{"formula": "SnGe4Te4Se", "sg": "R3m", "case": "start: r²SCAN", "xc": "G₀W₀@r2SCAN", "least direct gap by G0W0 from r2SCAN [eV]": 0.91, "excess of the least direct gap over the band gap by G0W0 from r2SCAN [eV]": 0.02}
{"formula": "Ag2Hf(PO4)2", "sg": "P-3", "case": "start: r²SCAN", "xc": "G₀W₀@r2SCAN", "least direct gap by G0W0 from r2SCAN [eV]": 5.86, "excess of the least direct gap over the band gap by G0W0 from r2SCAN [eV]": 0.11}
{"formula": "Mg3ZnSe4", "sg": "P-43m", "case": "start: r²SCAN", "xc": "G₀W₀@r2SCAN", "least direct gap by G0W0 from r2SCAN [eV]": 4.04, "excess of the least direct gap over the band gap by G0W0 from r2SCAN [eV]": 0.00}
{"formula": "M-TaYO4", "case": "start: r²SCAN", "xc": "G₀W₀@r2SCAN", "least direct gap by G0W0 from r2SCAN [eV]": 6.52, "excess of the least direct gap over the band gap by G0W0 from r2SCAN [eV]": 0.17, "experimental value": "band gap 5.0 eV (transmittance)"}
{"formula": "Mg2GeO4", "sg": "Fd-3m", "case": "start: r²SCAN", "xc": "G₀W₀@r2SCAN", "least direct gap by G0W0 from r2SCAN [eV]": 6.53, "excess of the least direct gap over the band gap by G0W0 from r2SCAN [eV]": 0.00, "experimental value": "Mg2GeO4 (spinel, Fd-3m): optical gap 5.1 eV (film, spectroscopic ellipsometry)"}
{"formula": "BiScO3", "sg": "R3c", "case": "start: r²SCAN", "xc": "G₀W₀@r2SCAN", "least direct gap by G0W0 from r2SCAN [eV]": 4.69, "excess of the least direct gap over the band gap by G0W0 from r2SCAN [eV]": 0.12}
{"formula": "TlBC4N4", "sg": "I41/a", "case": "start: r²SCAN", "xc": "G₀W₀@r2SCAN", "least direct gap by G0W0 from r2SCAN [eV]": 8.05, "excess of the least direct gap over the band gap by G0W0 from r2SCAN [eV]": 0.01}
{"formula": "Mg2SnO4", "sg": "Pbam", "case": "start: r²SCAN", "xc": "G₀W₀@r2SCAN", "least direct gap by G0W0 from r2SCAN [eV]": 5.86, "excess of the least direct gap over the band gap by G0W0 from r2SCAN [eV]": 0.09}
{"formula": "Zn5TeSe4", "sg": "I-4m2", "case": "start: r²SCAN", "xc": "G₀W₀@r2SCAN", "least direct gap by G0W0 from r2SCAN [eV]": 2.36, "excess of the least direct gap over the band gap by G0W0 from r2SCAN [eV]": 0.00}
{"formula": "In2Sr3O6", "sg": "I4/mmm", "case": "start: r²SCAN", "xc": "G₀W₀@r2SCAN", "least direct gap by G0W0 from r2SCAN [eV]": 3.65, "excess of the least direct gap over the band gap by G0W0 from r2SCAN [eV]": 0.90}
{"formula": "MgBeSe2", "sg": "I-42d", "case": "start: r²SCAN", "xc": "G₀W₀@r2SCAN", "least direct gap by G0W0 from r2SCAN [eV]": 4.54, "excess of the least direct gap over the band gap by G0W0 from r2SCAN [eV]": 0.00}
{"formula": "PdK2O2", "sg": "Immm", "xc": "G₀W₀@r2SCAN", "least direct gap by G0W0 from r2SCAN [eV]": 3.91, "excess of the least direct gap over the band gap by G0W0 from r2SCAN [eV]": 0.22}
{"formula": "ZnMg2Se2S", "sg": "Cmc21", "case": "start: r²SCAN", "xc": "G₀W₀@r2SCAN", "least direct gap by G0W0 from r2SCAN [eV]": 4.27, "excess of the least direct gap over the band gap by G0W0 from r2SCAN [eV]": 0.00}
{"formula": "wurtzite GaN", "sg": "P63mc", "case": "start: r²SCAN", "xc": "G₀W₀@r2SCAN", "least direct gap by G0W0 from r2SCAN [eV]": 3.57, "excess of the least direct gap over the band gap by G0W0 from r2SCAN [eV]": 0.00, "experimental value": "band gap 3.4 eV (bulk)"}
{"formula": "rhombohedral perovskite GaLaO3", "case": "start: r²SCAN", "xc": "G₀W₀@r2SCAN", "least direct gap by G0W0 from r2SCAN [eV]": 6.06, "excess of the least direct gap over the band gap by G0W0 from r2SCAN [eV]": 0.11, "experimental value": "GaLaO3 (Pnma): band gap 4.4 eV"}
{"formula": "Hf3O3N2", "sg": "Cmcm", "case": "start: r²SCAN", "xc": "G₀W₀@r2SCAN", "least direct gap by G0W0 from r2SCAN [eV]": 5.17, "excess of the least direct gap over the band gap by G0W0 from r2SCAN [eV]": 0.18}
{"formula": "AlKTe2", "sg": "I4/mcm", "case": "start: r²SCAN", "xc": "G₀W₀@r2SCAN", "least direct gap by G0W0 from r2SCAN [eV]": 3.14, "excess of the least direct gap over the band gap by G0W0 from r2SCAN [eV]": 0.06}
{"formula": "GaSiTe", "sg": "R-3m", "case": "start: r²SCAN", "xc": "G₀W₀@r2SCAN", "least direct gap by G0W0 from r2SCAN [eV]": 1.91, "excess of the least direct gap over the band gap by G0W0 from r2SCAN [eV]": 0.45}
{"formula": "orthorhombic InLaO3", "sg": "Pnma", "case": "start: r²SCAN", "xc": "G₀W₀@r2SCAN", "least direct gap by G0W0 from r2SCAN [eV]": 4.70, "excess of the least direct gap over the band gap by G0W0 from r2SCAN [eV]": 0.00}
{"formula": "NaInS2", "sg": "R-3m", "case": "start: r²SCAN", "xc": "G₀W₀@r2SCAN", "least direct gap by G0W0 from r2SCAN [eV]": 3.54, "excess of the least direct gap over the band gap by G0W0 from r2SCAN [eV]": 0.24}
{"formula": "BiY3O6", "sg": "R-3", "case": "start: r²SCAN", "xc": "G₀W₀@r2SCAN", "least direct gap by G0W0 from r2SCAN [eV]": 4.40, "excess of the least direct gap over the band gap by G0W0 from r2SCAN [eV]": 0.00}
{"formula": "wolframite NbInO4", "case": "start: r²SCAN", "xc": "G₀W₀@r2SCAN", "least direct gap by G0W0 from r2SCAN [eV]": 5.18, "excess of the least direct gap over the band gap by G0W0 from r2SCAN [eV]": 0.11}
{"formula": "Mg5TeSe4", "sg": "I-4m2", "case": "start: r²SCAN", "xc": "G₀W₀@r2SCAN", "least direct gap by G0W0 from r2SCAN [eV]": 3.86, "excess of the least direct gap over the band gap by G0W0 from r2SCAN [eV]": 0.17}
{"formula": "gamma′-GaSe", "case": "start: r²SCAN", "xc": "G₀W₀@r2SCAN", "least direct gap by G0W0 from r2SCAN [eV]": 2.09, "excess of the least direct gap over the band gap by G0W0 from r2SCAN [eV]": 0.00, "experimental value": "GaSe (phase not stated): smallest direct gap 2.13 eV (single crystal, 10 K, direct, at zone centre, n=1 exciton energy plus binding energy, excitonic reflection spectrum)"}